Simulation summary

1. ScGa2AlN4 (space group Pmm2, no. 25): TPSS computed direct band gap 2.674 eV
2. MgZnO2 (space group P-6m2, no. 187), under biaxial strain of +2% in the (10-10) plane: HSE06 computed direct band gap 3.489 eV [observed: MgZnO2 (alloy, P63mc): band gap = 4.5 eV (film)]